First-principles data

formula, symmetry, case, measured, functional, computed E_g [eV]
La6SiN4, #63, -, -, DFT-r2SCAN, 0.00
monazite-type SrCrO4, -, using the r²SCAN-relaxed structure, band gap 2.44 eV, G₀W₀@r2SCAN, 5.06
Cs2TlAgBr6, Fm-3m, on the HSE06 structure, band gap 0.95 eV, G₀W₀@HSE06, 0.87
Ag2ZnSnS4, #121, -, -, GW (G₀W₀@r2SCAN), 1.55
Cu3MgCo4O12, #204, -, -, DFT-HSE06, 1.36
pyrochlore Y2Ti2O7, -, using the r²SCAN-relaxed structure, -, G₀W₀@r2SCAN, 4.59
La3GaO6, #36, -, -, GW (G₀W₀@r2SCAN), 5.89
tetragonal LaOF, P4/nmm, -, -, GW (G₀W₀@r2SCAN), 7.06